Simulation summary

| crystal | symmetry | case | theory | remark | result | observed |
|---|---|---|---|---|---|---|
| Ag2ZnSiS4 | I-4 | +0.8% uniaxial strain along [110] | DFT-HSE06 | - | calculated smallest direct gap 2.950 eV; energy relative to the unstrained cell 0.251 meV/atom; uniaxial stress, positive in tension 0.479 GPa | unstrained Ag2ZnSiS4 (Pc): optical gap = 3.28 eV |
| Ga4P2AsSb | I-42m | - | revM11 | - | calculated smallest direct gap 5.362 eV | - |
| RbYSe2 | R3m | on the lattice of KYSe2 | SCAN0 | - | calculated smallest direct gap 4.746 eV | - |
| Mg2FeH6 | Fm-3m | at 5 GPa | DFT-PBEsol | - | calculated smallest direct gap 1.812 eV | - |
| BaLaAgS3 | Cmcm | +1.5% uniaxial strain along [001] | DD-RSH-CAM | - | calculated smallest direct gap 3.465 eV | - |
| Ca6ZrSe8 | Fm-3m | +2.4% biaxial strain in the (111) plane | TASK | - | calculated smallest direct gap 2.634 eV | - |
| Hf2ZrSSe5 | Cm | +2% biaxial strain in the (001) plane, other dimensions held | DD-r2SCANH | - | calculated smallest direct gap 2.281 eV | - |
| silver gallium ditelluride | I-42d | -2.25% uniaxial strain along [110] | evGW@r2SCAN | - | calculated smallest direct gap 1.335 eV | unstrained AgGaTe2 (chalcopyrite, I-42d): band gap = 1.32 eV (298 K, direct) |
| Pb5SnS6 | P-3m1 | on the lattice of Pb5SnSe6 | DD-r2SCANH | - | calculated smallest direct gap 1.077 eV | - |
| SnGe3SeTe3 | Pm | -1.5% biaxial strain in the (001) plane | DFT-HSE06 | - | calculated smallest direct gap 0.739 eV | - |
| NaAlSi | P6_3/mmc | - | revPBE0 | - | calculated smallest direct gap 1.732 eV | - |
| ordered Si0.5Ge0.5 | Fmmm | -0.5% biaxial strain in the (001) plane | r2SCANh | - | calculated smallest direct gap 0.806 eV | - |
| AgNCO | Cmcm | - | GW (G₀W₀@PBE) | - | calculated smallest direct gap 3.583 eV | - |
| Sr3ZnN2O | P4/mmm | on the lattice of Ba3ZnN2O | revTPSS | - | calculated smallest direct gap 0.623 eV | - |
| CdSc2S4 | P-42m | - | N12 | - | calculated smallest direct gap 2.455 eV | CdSc2S4 (spinel, Fd-3m): band gap = 2.3 eV |
| zinc orthosilicate | I-42m | - | DD-r2SCANH | - | calculated smallest direct gap 7.037 eV | Zn2SiO4 (willemite, R-3): band gap = 5.4 eV |
| β-arsenic(III) telluride | R-3m | -1.6% biaxial strain in the (0001) plane | HSE06+D3(BJ) | - | calculated smallest direct gap 0.373 eV; energy relative to the unstrained cell 4.567 meV/atom; mean in-plane stress, positive in tension -1.906 GPa | unstrained As2Te3 (alpha, monoclinic, C2/m): band gap = 0.46 eV |
| NaKZnS2 | P3m1 | - | DFT-HSE06 | - | calculated smallest direct gap 1.340 eV | - |
| KRb3Pd2H4 | Amm2 | -1.6% uniaxial strain along [010] | DFT-HSE06 | - | calculated smallest direct gap 1.900 eV; energy relative to the unstrained cell 0.588 meV/atom; uniaxial stress, positive in tension -0.507 GPa | - |
| Cs5K3S2Se2 | Cm | +1.2% uniaxial strain along [100] | DFT-HSE06 | - | calculated smallest direct gap 2.863 eV | - |
| YAlN2 | P3m1 | - | GW (G₀W₀@r2SCAN) | - | calculated smallest direct gap 3.569 eV | - |
| Al3PAsSb | Cm | - | r2SCANh | - | calculated smallest direct gap 1.665 eV | - |
| MgB2GeO6 | R-3 | - | HISS+SOC | - | calculated smallest direct gap 7.924 eV | - |
| Sn2CN4 | Aea2 | +2.4% uniaxial strain along [001], other dimensions held | DFT-HSE06 | - | calculated smallest direct gap 2.850 eV | - |
| Cu2ZnGeSe2Te2 | Fmm2 | on the lattice of Cu2CdGeSe2Te2 | HISS | doubtful | calculated smallest direct gap 0.592 eV | - |
| MgZn5S3Se3 | P3m1 | on the lattice of CdZn5S3Se3 | DFT-r2SCAN | - | calculated smallest direct gap 1.967 eV | - |
| NaY2AgSe4 | P2/m | - | DFT-HSE06 | - | calculated smallest direct gap 2.861 eV | - |
| Sr2Sb2O2S3 | C2/m | -1.2% biaxial strain in the (001) plane | DD-RSH-CAM | - | calculated smallest direct gap 1.906 eV | unstrained Sr2Sb2O2S3 (P21/c): band gap = 2.44 eV (powder, diffuse reflectance) |
| BaSrNBr | R3m | - | DFT (LDA) | - | calculated smallest direct gap 1.688 eV | - |
| MgNiTh2N4 | Pmm2 | - | DFT-HSE06 | doubtful | calculated smallest direct gap 0.872 eV | - |
| ordered Mg0.5Zn0.5O | Cmmm | +1% biaxial strain in the (001) plane, other dimensions held | DFT-HSE06 | - | calculated smallest direct gap 3.737 eV | Mg0.5Zn0.5O (alloy, P63mc): band gap = 4.5 eV (film) |
| Lu3AuO6 | P-1 | - | DFT-PBEsol | - | calculated smallest direct gap 2.007 eV | - |